Calculated properties

When HfNbC2 [P4/mmm] is calculated with DFT (PBEsol), the elastic tensor component C13 is 114.2 GPa, the elastic tensor component C33 is 640.4 GPa, the elastic tensor component C44 is 179.8 GPa, the ν (Hill average) is 0.209, the speed of sound (longitudinal, polycrystalline) is 7.302 km s⁻¹ and the transverse acoustic velocity vT in polycrystalline form is 4.431 km s⁻¹.

When HfTe2 [P-3m1] is calculated with optB88-vdW, the elastic tensor component C13 is 10.43 GPa, the elastic tensor component C33 is 32.46 GPa and the elastic tensor component C44 is 11.36 GPa.

When LuIn2Ge [P4/mmm] is calculated with PW91, the elastic tensor component C13 is 47.00 GPa, the elastic tensor component C33 is 80.83 GPa, the elastic tensor component C44 is 22.61 GPa, the ν (Hill average) is 0.334, the speed of sound (longitudinal, polycrystalline) is 3.250 km s⁻¹ and the transverse acoustic velocity vT in polycrystalline form is 1.624 km s⁻¹.

We ran DFT (PBE) on Li2NbBiO6 [R-3] and found that its elastic tensor component C13 is 83.96 GPa, its elastic tensor component C33 is 191.0 GPa, its elastic tensor component C44 is 86.13 GPa, its ν (Hill average) is 0.241, its speed of sound (longitudinal, polycrystalline) is 6.069 km s⁻¹ and its transverse acoustic velocity vT in polycrystalline form is 3.545 km s⁻¹.

When CsPbClBr2 [P4/mmm] is calculated with DFT (LDA), the elastic tensor component C13 is 8.22 GPa, the elastic tensor component C33 is 67.56 GPa and the elastic tensor component C44 is 4.31 GPa.

We ran PBE+D4 on In2SeS [P-6m2] and found that its elastic tensor component C13 is 14.88 GPa, its elastic tensor component C33 is 41.49 GPa and its elastic tensor component C44 is 12.13 GPa.

We ran DFT (PBEsol) on PdSe [P42/mmc] and found that its elastic tensor component C13 is 102.2 GPa, its elastic tensor component C33 is 192.5 GPa, its elastic tensor component C44 is 7.71 GPa, its ν (Hill average) is 0.436, its speed of sound (longitudinal, polycrystalline) is 3.834 km s⁻¹ and its transverse acoustic velocity vT in polycrystalline form is 1.286 km s⁻¹.

When ordered AlP0.6As0.4 [I-4m2] is calculated with DFT (PBE), the elastic tensor component C13 is 56.08 GPa, the elastic tensor component C33 is 115.9 GPa, the elastic tensor component C44 is 56.50 GPa, the ν (Hill average) is 0.258, the Vickers hardness (empirical model) is 6.660 GPa and the speed of sound (longitudinal, polycrystalline) is 6.869 km s⁻¹.

We ran r2SCAN+rVV10 on ordered GaTe0.5Se0.5 [P63mc] and found that its elastic tensor component C13 is 9.35 GPa, its elastic tensor component C33 is 32.64 GPa, its elastic tensor component C44 is 8.77 GPa and its ν (Hill average) is 0.241.

When CuAl2 [I4/mmm] is calculated with DFT (PBEsol), the elastic tensor component C13 is 64.10 GPa, the elastic tensor component C33 is 173.2 GPa, the elastic tensor component C44 is 3.55 GPa and the ν (Hill average) is 0.408. When CuAl2 (I4/mcm) is measured, the Poisson's ratio is 0.34 (4.2 K, ultrasonic pulse-echo).

We ran DFT (PBEsol) on InGaAlP3 [P3m1] and found that its elastic tensor component C13 is 41.81 GPa, its elastic tensor component C33 is 154.3 GPa, its elastic tensor component C44 is 36.38 GPa, its ν (Hill average) is 0.273, its Vickers hardness (empirical model) is 6.301 GPa and its speed of sound (longitudinal, polycrystalline) is 5.892 km s⁻¹.

We ran DFT (PBE) on NbAlC2 [P4/mmm] and found that its elastic tensor component C13 is 142.5 GPa, its elastic tensor component C33 is 412.9 GPa, its elastic tensor component C44 is 151.1 GPa, its ν (Hill average) is 0.241, its speed of sound (longitudinal, polycrystalline) is 9.001 km s⁻¹ and its transverse acoustic velocity vT in polycrystalline form is 5.255 km s⁻¹.

We ran GFN1-xTB (tight binding) on ordered W0.5Mo0.5SSe [P-6m2] and found that its elastic tensor component C13 is 12.26 GPa, its elastic tensor component C33 is 79.05 GPa, its elastic tensor component C44 is 9.63 GPa and its ν (Hill average) is 0.265.

When WMo3S6Se2 [P-6m2] is calculated with GFN1-xTB (tight binding) (remark: doubtful: it relaxed to a cell whose proportions differ from the given one's by over 8%), the elastic tensor component C13 is 11.27 GPa, the elastic tensor component C33 is 84.30 GPa, the elastic tensor component C44 is 8.78 GPa and the ν (Hill average) is 0.280.

When ordered KCd0.5Zn0.5P [P-6m2] is calculated with DFT (r2SCAN), the elastic tensor component C13 is 10.85 GPa, the elastic tensor component C33 is 41.29 GPa, the elastic tensor component C44 is 16.83 GPa, the ν (Hill average) is 0.224, the speed of sound (longitudinal, polycrystalline) is 4.553 km s⁻¹ and the transverse acoustic velocity vT in polycrystalline form is 2.717 km s⁻¹.

We ran GFN1-xTB (tight binding) on Mo4S4Se3Te [P3m1] (remark: doubtful: it relaxed to a cell whose proportions differ from the given one's by over 8%) and found that its elastic tensor component C13 is 13.32 GPa, its elastic tensor component C33 is 94.39 GPa and its elastic tensor component C44 is 9.23 GPa.

When BaSnO2 [P4mm] is calculated with r2SCAN+rVV10, the elastic tensor component C13 is 53.49 GPa, the elastic tensor component C33 is 49.57 GPa, the elastic tensor component C44 is 45.86 GPa and the ν (Hill average) is 0.288.

When ZnSnS3 [P3m1] (input structure in space group P3m1) is calculated with PBE+D3(BJ), the elastic tensor component C13 is 7.40 GPa, the elastic tensor component C33 is 28.36 GPa and the elastic tensor component C44 is 7.14 GPa.

When ScAlO3 [P63/mmc] is calculated with DFT (PBEsol), the elastic tensor component C13 is 147.8 GPa, the elastic tensor component C33 is 311.9 GPa, the elastic tensor component C44 is 135.9 GPa, the ν (Hill average) is 0.283, the speed of sound (longitudinal, polycrystalline) is 9.480 km s⁻¹ and the transverse acoustic velocity vT in polycrystalline form is 5.214 km s⁻¹. When ScAlO3 (Pnma) is measured, the longitudinal speed of sound is 9.25 km/s (polycrystal, bulk density 4.15 g/cm3). When ScAlO3 (perovskite, Pnma) is measured, the transverse speed of sound is 5.72 km/s (isotropic aggregate).

When dhcp Al (input structure in space group P63/mmc) is calculated with DFT (PBE), the elastic tensor component C13 is 54.34 GPa, the elastic tensor component C33 is 113.5 GPa, the elastic tensor component C44 is 26.96 GPa, the ν (Hill average) is 0.322, the speed of sound (longitudinal, polycrystalline) is 6.582 km s⁻¹ and the transverse acoustic velocity vT in polycrystalline form is 3.375 km s⁻¹. In the lab, Al (Fm-3m) shows a Poisson's ratio of 0.34 and a transverse speed of sound of 3.04 km/s (polycrystal, 295 K). In the lab, Al (phase not stated) shows a longitudinal speed of sound of 6.42 km/s (rolled, isotropic).

We ran DFT (PBEsol) on ordered ZnSe0.5Te0.5 [P3m1] and found that its elastic tensor component C13 is 32.65 GPa, its elastic tensor component C33 is 111.9 GPa, its elastic tensor component C44 is 20.96 GPa, its ν (Hill average) is 0.305, its speed of sound (longitudinal, polycrystalline) is 4.027 km s⁻¹ and its transverse acoustic velocity vT in polycrystalline form is 2.132 km s⁻¹.

When CSi9 [I-4] is calculated with DFT (PBEsol), the elastic tensor component C13 is 74.47 GPa, the elastic tensor component C33 is 183.6 GPa, the elastic tensor component C44 is 88.94 GPa, the ν (Hill average) is 0.229, the Vickers hardness (empirical model) is 10.90 GPa and the speed of sound (longitudinal, polycrystalline) is 9.062 km s⁻¹.

We ran DFT (PBEsol) on ordered In0.2Ga0.6Al0.2P [R3m] and found that its elastic tensor component C13 is 41.55 GPa, its elastic tensor component C33 is 164.2 GPa, its elastic tensor component C44 is 40.02 GPa, its ν (Hill average) is 0.261, its Vickers hardness (empirical model) is 6.900 GPa and its speed of sound (longitudinal, polycrystalline) is 5.973 km s⁻¹.

We ran DFT (PBE) on ordered Hg0.25Mg0.75S0.75Se0.25 [P3m1] and found that its elastic tensor component C13 is 34.98 GPa, its elastic tensor component C33 is 83.17 GPa, its elastic tensor component C44 is 15.12 GPa, its ν (Hill average) is 0.349, its speed of sound (longitudinal, polycrystalline) is 4.448 km s⁻¹ and its transverse acoustic velocity vT in polycrystalline form is 2.144 km s⁻¹.

We ran DFT (PBE) on HgZnSiS4 [I-4] and found that its elastic tensor component C13 is 32.98 GPa, its elastic tensor component C33 is 56.40 GPa and its elastic tensor component C44 is 28.61 GPa.

We ran DFT (PBEsol) on NbSiC2 [P3m1] and found that its elastic tensor component C13 is 118.5 GPa, its elastic tensor component C33 is 369.2 GPa, its elastic tensor component C44 is 58.16 GPa, its intraband plasma frequency ωp (isotropic average) is 4.117 eV, its ħω_p,ab is 3.873 eV and its free-carrier plasma energy in the c direction is 4.568 eV.

When LaLuO3 [P63/mmc] is calculated with DFT (PBEsol), the elastic tensor component C13 is 90.08 GPa, the elastic tensor component C33 is 197.8 GPa, the elastic tensor component C44 is 65.65 GPa, the ν (Hill average) is 0.312, the speed of sound (longitudinal, polycrystalline) is 5.387 km s⁻¹ and the transverse acoustic velocity vT in polycrystalline form is 2.816 km s⁻¹.

We ran GFN1-xTB (tight binding) on PbSi5C6 [P3m1] and found that its elastic tensor component C13 is 77.60 GPa, its elastic tensor component C33 is 405.2 GPa, its elastic tensor component C44 is 94.51 GPa, its ν (Hill average) is 0.238, its speed of sound (longitudinal, polycrystalline) is 8.427 km s⁻¹ and its transverse acoustic velocity vT in polycrystalline form is 4.940 km s⁻¹.

We ran DFT (PBE) on YInN2 [I41/amd] and found that its elastic tensor component C13 is 117.4 GPa, its elastic tensor component C33 is 280.9 GPa, its elastic tensor component C44 is 109.4 GPa, its ν (Hill average) is 0.255, its speed of sound (longitudinal, polycrystalline) is 6.313 km s⁻¹ and its transverse acoustic velocity vT in polycrystalline form is 3.620 km s⁻¹.

When PtSeTe [P3m1] is calculated with optB88-vdW, the elastic tensor component C13 is 28.78 GPa, the elastic tensor component C33 is 43.06 GPa, the elastic tensor component C44 is 17.69 GPa, the ν (Hill average) is 0.287, the speed of sound (longitudinal, polycrystalline) is 2.936 km s⁻¹ and the transverse acoustic velocity vT in polycrystalline form is 1.604 km s⁻¹.

When ordered VS0.5Se1.5 [P-3m1] is calculated with PBE+D3(BJ), the elastic tensor component C13 is 17.68 GPa, the elastic tensor component C33 is 50.93 GPa, the elastic tensor component C44 is 12.31 GPa, the highest spin moment of any atom is 0.764 Bohr magnetons and the ν (Hill average) is 0.262.

When PdZn3 [P-6m2] is calculated with DFT (LDA), the elastic tensor component C13 is 109.8 GPa, the elastic tensor component C33 is 248.7 GPa, the elastic tensor component C44 is 59.09 GPa, the ν (Hill average) is 0.338, the speed of sound (longitudinal, polycrystalline) is 4.870 km s⁻¹ and the transverse acoustic velocity vT in polycrystalline form is 2.407 km s⁻¹.